First-principles data

Compound; Space group; System; Functional; Remark; Result; observed
BaMg14Ga; Amm2, orthorhombic; -; DFT-LDA; -; electronic density of states near the Fermi level (within about 0.4 eV) 0.467 states/eV per atom; -
NbWSe4; P-6m2, hexagonal; Bi substituting for Se (Bi_Se) (next to 3 Nb), 6.25% Bi doping; r2SCAN+D3(BJ); -; electronic density of states near the Fermi level (within about 0.4 eV) 0.318 states/eV per atom; -
ordered Sn0.5Ge0.5Bi2Te4; C2/m, monoclinic; atomically thin sheet, 1 ML; vdW-DF-C09; -; CBM depth below vacuum 4.43 eV; -
MgSiO3(11-20) surface; R3c, rhombohedral; 7.3-Å-thick slab; DFT (PBE); -; "⟨dNN⟩ 1.739 Å; vertical distance between the film's topmost and bottommost nuclei 6.917 Å; closest atom–atom distance 1.615 Å"; -
TlSe-type TlInSe2(101) surface; -; 10.4-Å-thick slab; r2SCAN meta-GGA; -; CBM depth below vacuum 3.44 eV; -
Cd2V2O7; C2/m, monoclinic; -; DFT (PBE); -; average volume per atom 14.7 Å3/atom; Cd2V2O7 (P-1): volume = 12.79 Å³/atom (296 K, diffraction)
cubic BaSnO3; Pm-3m; neutral Ba vacancy, 40-atom cell, from the pure elements; PBE+D3; doubtful: it includes the strain energy of another functional's geometry; E_f 8.99 eV; -
Ga2AlP2As; P3m1, trigonal; Mg substituting for Al (Mg_Al), 1 out of 4; LAK; doubtful: the moment doesn't fit the electron count, so bands are partly filled on this k-mesh; "computed largest spacing between adjacent energy levels near the Fermi level 1.773 eV; computed occupied-unoccupied gap 0.000 eV"; -
Sn3S4Se2; C2/m; -; SevenNet-0+D3(BJ) (machine-learned potential); -; E_form -0.50 eV/atom; -
AlGaO3(11-20) surface; R3c, rhombohedral; 9.8-Å-thick slab; WC; -; CBM depth below vacuum 4.85 eV; -
VCl3; R-3; -; PBE+D3(BJ); -; "unit-cell edge length a 5.932 Å; c 17.18 Å; mass per unit volume 2.992 g/cm3; ⟨dNN⟩ 2.370 Å; average spacing between adjacent layers 5.728 Å"; a = 6.045 Å (FeCl3 type, X-ray powder diffraction), density = 2.87 g/cm³ (X-ray density)
gamma-brass Au5Cd8; -; neutral Cd-site vacancy (V_Cd) (11-fold site), Cd-rich limit, 26-atom supercell; r2SCAN+D3(BJ); doubtful; E_f 0.43 eV; -
MgSc3Ag4; Im-3m, cubic; -; DFT (PBE); -; "VRH shear modulus G 28.11 GPa; Hill Young's modulus EH 75.00 GPa; maximum zone-centre vibrational frequency of the computational cell 212.4 cm⁻¹; alloy formation enthalpy from the Pm-3m parent compounds ScAg and MgAg 22.48 meV/atom; Voigt-Reuss-Hill Poisson ratio ν_VRH 0.334; longitudinal sound velocity vl (polycrystalline) 4.287 km/s"; -
ordered Hf0.5Ti0.5O2(001) surface; P2/c, monoclinic; 10.2-Å-thick slab; DFT (PBEsol); -; VBM depth below vacuum 6.11 eV; -
ordered Ge0.5SiSn0.5C(010) surface; Cm, monoclinic; 5.1-Å-thick slab; r2SCAN meta-GGA; -; γ_surf 1.51 J m⁻²; -
HfZrC2; R-3m; B substituting for C, 1 in 32; DFT (PBEsol); doubtful; substitution energy E_sub 1.19 eV; -
Pt4SiGe; Cmmm; -; DFT (PBE); -; "electronic density of states near the Fermi level (within about 0.4 eV) 0.278 states/eV per atom; VRH shear modulus G 60.99 GPa; Hill Young's modulus EH 165.4 GPa; alloy formation enthalpy from the I4/mmm parent compounds Pt2Si and Pt2Ge 7.472 meV/atom; Voigt-Reuss-Hill Poisson ratio ν_VRH 0.356; longitudinal sound velocity vl (polycrystalline) 4.288 km/s"; -
RhWO2S2(010) surface; Cmmm, orthorhombic; 12.0-Å-thick slab; DFT (PBEsol); -; "⟨dNN⟩ 2.109 Å; vertical distance between the film's topmost and bottommost nuclei 11.46 Å; closest atom–atom distance 2.015 Å"; -
Rb2PbCl6; Fm-3m; neutral H interstitial, 36-atom cell, from the pure elements; DFT (PBEsol); doubtful: the cell's symmetry or starting geometry may have kept it from a lower structure; E_f 1.88 eV; -
scotlandite (PbSO3); -; (010) surface plane, 5.3-Å-thick slab; r2SCAN meta-GGA; -; "⟨dNN⟩ 1.695 Å; vertical distance between the film's topmost and bottommost nuclei 4.754 Å; closest atom–atom distance 1.481 Å"; -
Ti2HfCN2(110) surface; I4/mmm, tetragonal; 6.6-Å-thick slab; PET-OMat-S (machine-learned potential); -; γ_surf 1.13 J m⁻²; -
Hg3Li; P63/mmc; (0001) surface, 12.0 Å film; DFT (PBE); -; E_vac − EF 3.85 eV; -
BN; P-6m2, hexagonal; atomically thin sheet, 2L; DFT (PBEsol); doubtful; VBM depth below vacuum 5.94 eV; -
BaAg2S2(11-20) surface; P-3m1, trigonal; 4.3-Å-thick slab; PBE0@PBE; -; CBM depth below vacuum 1.96 eV; -